Calculated properties

SevenNet-l3i5 (machine-learned potential) predicts that PdNi7Ge7Si (#6) (remark: without LO-TO splitting) has a highest Γ-point phonon frequency of 331 cm^-1. PET-OMat-S (machine-learned potential) gives Mg2CdPb (#216) (remark: without LO-TO splitting) a highest Γ-point phonon frequency of 171 cm^-1. GGA-PBEsol predicts that HfNbC2 (#123) (remark: without LO-TO splitting) has a highest Γ-point phonon frequency of 627 cm^-1. In the lab, unstrained Ga4Se3S (alloy, P-6m2) shows a highest zone-centre phonon of 324.9 cm⁻¹ (300 K, Raman scattering). PBE+D3(BJ) predicts that Ga4Se3S (#156) (-1.2% biaxial strain in the (0001) plane) (remark: without LO-TO splitting) has a highest Γ-point phonon frequency of 331 cm^-1. Experiment gives Si0.75Ge0.25 (diamond-type random alloy, Fd-3m) a highest zone-centre phonon of 502 cm⁻¹ (film, 300 K, Raman scattering). Tersoff (force field) predicts that GeSi3 (#10) (-1% uniaxial strain along [100]) (remark: without LO-TO splitting) has a highest Γ-point phonon frequency of 534 cm^-1. SevenNet-l3i5 (machine-learned potential) predicts that Mg2SnSiO6 (#8) (remark: without LO-TO splitting) has a highest Γ-point phonon frequency of 920 cm^-1. GGA-PBEsol gives AgGa (Pm-3m) (on the lattice of IrGa) (remark: without LO-TO splitting) a highest Γ-point phonon frequency of 199 cm^-1. PET-MAD-S 1.6 (machine-learned potential) gives HgZn (#123) (remark: without LO-TO splitting) a highest Γ-point phonon frequency of 103 cm^-1. r²SCAN gives yttrium orthoaluminate (#167) (remark: without LO-TO splitting) a highest Γ-point phonon frequency of 780 cm^-1. MACE-MPA-0+D3(BJ) (machine-learned potential) gives GaAlSe3 (#155) (remark: without LO-TO splitting) a highest Γ-point phonon frequency of 287 cm^-1. PET-OMAD-S (machine-learned potential) predicts that In2B4NSb5 (#156) (remark: without LO-TO splitting) has a highest Γ-point phonon frequency of 996 cm^-1. rigid-ion Morse (force field) gives BaSrO2 (#166) (+1.5% shear strain between [0001] and [11-20]) (remark: without LO-TO splitting) a highest Γ-point phonon frequency of 438 cm^-1. rigid-ion Morse (force field) predicts that Ba2ZrSnO6 (#123) (remark: without LO-TO splitting) has a highest Γ-point phonon frequency of 846 cm^-1. r2SCAN+rVV10 predicts that K5AgS3 (#189) (on the lattice of K5AgSe3) (remark: without LO-TO splitting) has a highest Γ-point phonon frequency of 237 cm^-1. PET-OMAD-S (machine-learned potential) predicts that tantalum pentoxide (#65) (+3% uniaxial strain along [100], other dimensions held) (remark: without LO-TO splitting) has a highest Γ-point phonon frequency of 778 cm^-1. MACE-MPA-0 (machine-learned potential) predicts that Fe7W (Im-3m) (remark: without LO-TO splitting) has a highest Γ-point phonon frequency of 261 cm^-1. PET-MAD-S 1.6 (machine-learned potential) predicts that hcp Ru (P63/mmc) (at 2 GPa) (remark: without LO-TO splitting) has a highest Γ-point phonon frequency of 234 cm^-1. GGA-PBE gives aluminum tantalate (#65) (+1% biaxial strain in the (100) plane) (remark: without LO-TO splitting) a highest Γ-point phonon frequency of 811 cm^-1. LDA gives GeSiO4 (#65) (remark: without LO-TO splitting) a highest Γ-point phonon frequency of 894 cm^-1. PET-OMAD-S+D3(BJ) (machine-learned potential) gives Mg5SSe2Te2 (#44) (remark: without LO-TO splitting) a highest Γ-point phonon frequency of 336 cm^-1. GGA-PBEsol gives HgPbSe2 (#156) (remark: without LO-TO splitting) a highest Γ-point phonon frequency of 169 cm^-1. In experiments on AlB2 (P6/mmm), the highest zone-centre phonon is 980 cm⁻¹ (hexagonal AlB2-type, Raman scattering). MACE-MPA-0 (machine-learned potential) predicts that aluminum diboride (#191) (remark: without LO-TO splitting) has a highest Γ-point phonon frequency of 637 cm^-1. Experimentally, In2O3 (R-3c) has a highest zone-centre phonon of 590 cm⁻¹ (the highest Raman-active mode, of Eg symmetry, at room temperature, by Raman scattering, on a powder). r²SCAN gives corundum-type indium oxide (remark: without LO-TO splitting) a highest Γ-point phonon frequency of 611 cm^-1. PET-OMat-S (machine-learned potential) predicts that SnSi3 (#156) (at 2 GPa) (remark: without LO-TO splitting) has a highest Γ-point phonon frequency of 458 cm^-1. PET-MAD-S 1.6 (machine-learned potential) predicts that InGaAs2 (#156) (remark: without LO-TO splitting) has a highest Γ-point phonon frequency of 242 cm^-1. PET-OMat-S (machine-learned potential) predicts that zirconium nitride (#194) (remark: without LO-TO splitting) has a highest Γ-point phonon frequency of 618 cm^-1. PET-OMat-S (machine-learned potential) gives TiPt2NiSi4 (#6) (remark: without LO-TO splitting) a highest Γ-point phonon frequency of 400 cm^-1. MACE-MPA-0 (machine-learned potential) predicts that Sr2ZrNbO6 (#123) (remark: without LO-TO splitting) has a highest Γ-point phonon frequency of 653 cm^-1. SevenNet-l3i5 (machine-learned potential) gives Pb2HfZrO6 (P4/mmm) (remark: without LO-TO splitting) a highest Γ-point phonon frequency of 778 cm^-1. SevenNet-l3i5 (machine-learned potential) gives scandium aluminate (#8) (remark: without LO-TO splitting) a highest Γ-point phonon frequency of 736 cm^-1. PET-MAD-S 1.6 (machine-learned potential) predicts that InScAl2N4 (#6) (remark: without LO-TO splitting) has a highest Γ-point phonon frequency of 737 cm^-1. GGA-PBE gives K4SnTe4 (#215) (remark: without LO-TO splitting) a highest Γ-point phonon frequency of 176 cm^-1.